Computed values

DFT (PBEsol) run on ordered Mg0.5Hg0.5Te (#160) finished: average volume per atom = 34.0 Å³ per atom
DFT (PBE) run on Ti4MoC5 (#166) finished: average volume per atom = 10.2 Å³ per atom
GFN1-xTB (tight binding) run on Ga3P2As (#156) finished: average volume per atom = 23.0 Å³ per atom
PET-OMat-S (machine-learned potential) run on MnFe2Ni3 (#47) finished: average volume per atom = 11.4 Å³ per atom
GFN1-xTB (tight binding) run on ordered Sn0.25Ge0.375Si0.375 (#8) finished: average volume per atom = 25.1 Å³ per atom
SevenNet-l3i5+D3(BJ) (machine-learned potential) run on PbSnO2 (#99) finished: average volume per atom = 18.5 Å³ per atom
CHGNet 0.3.0 (machine-learned potential) run on Zn4InScO7 (#194), +1% isotropic strain within the (0001) plane finished: average volume per atom = 12.9 Å³ per atom
DFT (PBEsol) run on ZrSi2O6 (C2), +3.6% uniaxial strain along [010] finished: average volume per atom = 16.2 Å³ per atom
DFT (PBE) run on CdTe, -1% strain applied along the [111] axis finished: average volume per atom = 36.1 Å³ per atom; vs experimental value: unstrained CdTe (F-43m): volume = 34.01 Å³/atom (diffraction)
DFT (r2SCAN) run on gamma''-FeN, +1.2% isotropic strain within the (001) plane finished: average volume per atom = 9.4 Å³ per atom; vs experimental value: unstrained FeN (F-43m): volume = 9.99 Å³/atom (diffraction)
DFT (PBE) run on VMoN2 (#187) finished: average volume per atom = 9.4 Å³ per atom
PET-OMAD-S (machine-learned potential) run on BaAl2PbO6 (#155), at 3 GPa finished: average volume per atom = 11.0 Å³ per atom